First-principles data

formula  space group  case  functional  remark  cell volume per atom [A^3/atom]  lab value
C1 N2 Nb2 Ti1  P-3m1, no. 164  -  PET-OMat-S (machine-learned potential)  -  11  -
2H-MoTe$_{2}$  -  uniaxial strain ε = +0.5% along [11-20]  DFT-LDA  -  24  unstrained MoTe2 (P63/mmc): volume 24.96 Å³/atom (diffraction)
Ge3 Mo1 Si3 W2  Cm, no. 8  (001) in-plane biaxial strain of +1.5%  DFT (PBE)  -  15  -
LuZn3PAs2  P-6m2  -1% uniaxial strain along [0001]  rev-vdW-DF2  -  25  -
NiAl3  R-3m  +1.5% uniaxial strain along [0001]  PET-OMat-S (machine-learned potential)  -  15  -
Ta4WN4Cl4  P3m1  at 6 GPa  vdW-DF-cx  -  15  -
Cd1 F2  Pbcn, no. 60  -  DFT (PBE)  -  16  Cd1 F2 (Fm-3m): volume 13.03 Å³/atom (diffraction)
cubic ZrO$_{2}$  Fm-3m, no. 225  -  BLYP  -  12  volume 10.99 Å³/atom (diffraction)
Ca1 O6 Sr1 Zr2  P4/mmm, no. 123  P = 3 GPa  PET-OMat-S (machine-learned potential)  -  14  -
Ga1 N6 Sc5  C2/m, no. 12  -  SevenNet-0+D3(BJ) (machine-learned potential)  -  11  -
LiGaSTe  R3m  -  DFT (PBEsol)  -  25  -
LiYZn6P5  I4mm  at 1.5 GPa  DFT-LDA  -  16  -
dyscrasite (Ag$_{3}$Sb)  Pmm2, no. 25  uniaxial strain ε = -2% along [001]  optB88-vdW  -  21  unstrained Ag3Sb (Pmm2): volume 18.69 Å³/atom (diffraction)
Pt1 Sr1 Zn1  Ima2, no. 46  -  DFT (PBE)  -  23  -
As1 Ga2 P1  Pmn2$_{1}$, no. 31  -  DFT (PBEsol)  -  21  -
Ga1 Li1 O4 Si1  C2/m, no. 12  P = 12 GPa  PET-MAD-S 1.6+D3(BJ) (machine-learned potential)  -  9  Ga1 Li1 O4 Si1 (R3) at ambient pressure: volume 11.64 Å³/atom (diffraction)
Ag1 F6 Fe1 K2  Fm-3m, no. 225  uniaxial strain ε = +1% along [111]  DFT (PBE)  not the ground state  17  -
AlB2-type TaB2  P6/mmm  +0.75% biaxial strain in the (0001) plane  DFT-LDA  -  9  unstrained TaB2 (P6/mmm): volume 8.93 Å³/atom (diffraction)
Ge1 Sn1  Cm, no. 8  (001) in-plane biaxial strain of +0.5%  GFN1-xTB (tight binding)  -  21  -
Pb3S2Se  Immm  -1.5% uniaxial strain along [100]  optB88-vdW  -  28  -
SrInTiO4  I4mm  at 5 GPa  MACE-MPA-0 (machine-learned potential)  -  13  -
GeBi2Ga2Te7  P-3m1  -  DFT-LDA  -  29  -
HfW2MoN4  P-6m2  -  DFT (PBEsol)  -  10  -
O4 Ti1 Zr1  Cmmm, no. 65  (001) in-plane biaxial strain of -0.5%  rigid-ion Morse (force field)  -  12  -
Au1 Fe1 Nd1 Si3  P-6m2, no. 187  -  DFT (PBE)  -  17  -
TeO3  R-3c  at 5 GPa  DFT (PBE)  -  12  TeO3 (R-3c) at ambient pressure: volume 11.35 Å³/atom (diffraction)
dolomite (CaMgC$_{2}$O$_{6}$)  -  -  DFT (PBEsol)  -  11  volume 10.65 Å³/atom (diffraction)
Mo1 S3 Se1 W1  P3m1, no. 156  -  PBE+D3(BJ)  -  18  -
Si2GeSn  Cm  +1% uniaxial strain along [100]  MACE-MPA-0 (machine-learned potential)  -  24  -
CdI2-type PtSe$_{2}$  -  -  PBE+D3(BJ)  -  20  volume 20.18 Å³/atom (diffraction)
O1 Zn1  R3m, no. 160  -  DFT (PBEsol)  -  12  O1 Zn1 (P63mc): volume 11.80 Å³/atom (diffraction)
As3 In4 Sb1  P-43m, no. 215  -  BLYP  -  33  -